crystal & symmetry & system & functional & remark & result & experimental value \\
\hline
Cs$_{2}$NaGaF$_{6}$ & R$\bar{3}$m, no. 166 & - & HSE06 & - & theoretical energy gap 8.62 eV & - \\
HT-clinoenstatite magnesium metasilicate & - & - & a photodiode's simulation (drift-diffusion, with HSE06's gap and AMSET on r2SCAN's bands) & - & bandwidth × quantum efficiency 0.00 GHz; QE (λ = 193 nm) 0.00 % & - \\
Zr3CN2 & P-3m1 & - & phonons alone in r2SCAN, at 300 K & - & electronic mean free path ℓ at room temperature from r²SCAN, with any spin–orbit coupling correction included 6.0 nm; r2SCAN electron-phonon resistivity at room temperature, SOC-corrected where applicable 15.60 μΩ cm & - \\
In2GeSe & I-42d & - & r2SCAN & - & modulus of rigidity (G) 22 GPa; Young's modulus E 57 GPa & - \\
Pt$_{2}$CuAl & P4/mmm, no. 123 & - & r2SCAN & - & modulus of rigidity (G) 92 GPa; Young's modulus E 241 GPa & - \\
2H-LiNbS2 & P63/mmc & temperature: 300, mass of: Li, mass: 1.0 & Boltzmann equation in r2SCAN, with Li's mass set to 1 & - & κ$_{l}$,avg (300 K, BTE, r2SCAN, mass of one element modified) 27.21 W/(m·K); phonon thermal conductivity κ$_{ph}$ in the highest-κ direction at room temperature, from the Boltzmann equation with r2SCAN and a modified mass for one element 36.27 W/(m·K); lattice thermal conductivity along the least conductive direction at room temperature (BTE, r2SCAN, one element's atomic mass modified) 9.10 W/(m·K); κ$_{L}$,max/κ$_{L}$,min at room temperature (r²SCAN, BTE, mass of one element modified) 3.98; isotopically pure average lattice thermal conductivity at room temperature (r2SCAN, BTE, one element's mass changed) 27.95 W/(m·K); mean relative phonon linewidth at room temperature (BTE, r2SCAN, one element's mass changed) 1.30 % & - \\
MgHgS$_{2}$ & I$\bar{4}$2d, no. 122 & - & HSEsol & - & static k value 10.2 & - \\
Zn$_{2}$GaO$_{2}$N & Cmc2$_{1}$, no. 36 & - & r2SCAN & - & modulus of rigidity (G) 63 GPa; Young's modulus E 167 GPa & - \\
GeSe2 & I-42d & start: r²SCAN & G0W0 from r2SCAN & - & minimum direct G0W0 band gap (r2SCAN starting point) 3.07 eV; offset of the smallest direct gap above the band gap in G0W0 starting from r2SCAN 0.11 eV & GeSe2 (P21/c): band gap = 2.5 eV (crystalline) \\
Ba$_{2}$La$_{2}$ZnW$_{2}$O$_{12}$ & R$\bar{3}$, no. 148 & - & r2SCAN & - & E$_{form}$ -2.98 eV atom⁻¹ & - \\
LuSbS$_{3}$ & P2$_{1}$/m, no. 11 & - & r2SCAN+D4 & - & atomic volume 24.6 A^3/atom & - \\
NbVO$_{5}$ & Cc, no. 9 & (11$\bar{1}$)-oriented surface & r2SCAN & - & E$_{surf}$ 0.65 J/m^2 & - \\
vanadium aluminum carbide MAX phase & - & - & the RPA on formation and cohesion (on r2SCAN's orbitals) & - & random-phase-approximation (RPA) formation energy -0.54 eV atom⁻¹ & formation enthalpy = -188 kJ/mol (give or take 0.037, at 298 K, from a reaction's equilibrium temperature) \\
K2MnSe2 & Ibam & - & r2SCAN+rVV10 & without scattering by spins & lattice thermal conductivity κ$_{a}$ at room temperature from r2SCAN BTE calculations 1.24 W/(m·K); b-axis lattice thermal conductivity at room temperature from the Boltzmann transport equation with r2SCAN 0.80 W/(m·K); κ$_{L}$,c(300 K) from DFT (r2SCAN) + phonon BTE 2.00 W/(m·K); direction-averaged phonon thermal conductivity of the isotopically pure crystal at room temperature from the Boltzmann transport equation with r2SCAN 1.36 W/(m·K); max. principal κ$_{L}$ (300 K, BTE, r2SCAN) 2.00 W/(m·K) & - \\
CuAlSnS$_{4}$ & Imma, no. 74 & - & r2SCAN+rVV10 & - & lattice thermal conductivity κ$_{a}$ at room temperature from r2SCAN BTE calculations 7.21 W/(m·K); b-axis lattice thermal conductivity at room temperature from the Boltzmann transport equation with r2SCAN 7.58 W/(m·K); κ$_{L}$,c(300 K) from DFT (r2SCAN) + phonon BTE 6.75 W/(m·K); r2SCAN BTE mean free path Λ$_{50}$ at 50% thermal conductivity accumulation at room temperature 146.2 nm; direction-averaged phonon thermal conductivity of the isotopically pure crystal at room temperature from the Boltzmann transport equation with r2SCAN 7.25 W/(m·K); fractional four-phonon contribution to the inverse lifetime of heat-carrying phonons at room temperature from Boltzmann transport theory at the r2SCAN level 7.1 % & - \\
Na$_{2}$PO$_{3}$ & C2/m, no. 12 & - & r2SCAN & - & mean sound velocity (Debye average) 3.32 km s⁻¹; fastest elastic wave speed in any crystal direction 6.93 km s⁻¹; slowest speed of sound in any crystal direction 2.33 km s⁻¹; polycrystalline acoustic impedance 14.4 MRayl; Cahill–Watson–Pohl κ$_{L}$,min at room temperature 1.02 W/(m·K) & - \\